Simulation summary

Compound  Symmetry  System  Theory  Remark  Result  experiment
AsCu2  Fm-3m  in the unit cell of Rh2As  r2SCAN meta-GGA  -  room-temperature resistivity 12.3 μΩ-cm  -
S5SeZn6  P31m  -  MS2  doubtful: it includes the strain energy of another functional's geometry  ΔE_mix vs. P63mc ZnS and P63mc ZnSe 6.160 meV per atom  -
ordered Hf0.5Zr1.5Cu  P4mm  -  rev-vdW-DF2  doubtful: it includes the strain energy of another functional's geometry  E_f -0.17 eV/atom  -
Li2PRb  R-3m  -  r2SCAN meta-GGA  -  volume per atom 23.6 Å3/atom  -
wurtzite InAs  P63mc  -1.6% uniaxial strain along [0001]  vdW-DF2  -  minimum optical phonon frequency ω_min at the Γ point (imaginary modes negative) 36.28 cm⁻¹  -
Ti4WCo3  P4/mmm  -  EAM (force field)  -  minimum optical phonon frequency ω_min at the Γ point (imaginary modes negative) 82.19 cm⁻¹  -
Ge3Si2Sn  I-4m2  +2% strain applied along the [001] axis  DFT (PBEsol)  -  volume per atom 23.7 Å3/atom  -
TeO3  R-3c  -3% biaxial strain in the (0001) plane  TM  -  volume per atom 11.0 Å3/atom  unstrained TeO3 (R-3c): volume 11.35 Å³/atom (diffraction)
Sn2AuI7  P-1  -  DFT (PBEsol)  -  E_f -0.54 eV/atom  -
CuIr  P4/nmm  -  DFT (PBEsol)  -  density of states within about 0.2 eV of the Fermi energy 0.716 states/eV per atom; Fermi velocity averaged over the Fermi surface 3.478 10⁵ m/s; polycrystalline shear modulus in the Voigt-Reuss-Hill approximation 116.9 GPa; polycrystalline Young's modulus (Hill) 302.8 GPa; elastic stiffness constant C11 441.4 GPa; elastic stiffness constant C12 166.4 GPa  -
Be2SSe  P-4m2  +1% biaxial strain in the (100) plane  r2SCAN meta-GGA  -  volume per atom 16.1 Å3/atom  -
CaO3Ta  P4/mbm  -  MACE-MPA-0 (machine-learned potential)  -  elastic stiffness constant C44 42.21 GPa; highest Gamma-point phonon wavenumber of the calculated cell 603.7 cm⁻¹; ν (Hill average) 0.355; polycrystalline longitudinal sound velocity 6.169 km s⁻¹; polycrystalline transverse sound velocity 2.926 km s⁻¹; Debye temperature from elastic constants 420.3 K  -
InO3Sb  R3m  under 4.5 GPa pressure  r2SCAN meta-GGA  without LO-TO splitting  highest-frequency Γ mode without LO–TO splitting 717 cm⁻¹  -
CuIn3P2Te2  P-4m2  -  HISS  -  volume per atom 27.5 Å3/atom  -
Cd6HfO8  Fm-3m  in the unit cell of Ca6HfO8  r2SCAN+D3(BJ)  -  minimum optical phonon frequency ω_min at the Γ point (imaginary modes negative) 51.84 cm⁻¹; n_e − n_o 0.000  -
CdHgSTe  Pmm2  -  DFT (PBEsol)  -  polycrystalline shear modulus in the Voigt-Reuss-Hill approximation 13.77 GPa; polycrystalline Young's modulus (Hill) 37.80 GPa; ν (Hill average) 0.372; polycrystalline longitudinal sound velocity 3.188 km s⁻¹; polycrystalline transverse sound velocity 1.438 km s⁻¹; Debye temperature from elastic constants 156.3 K  -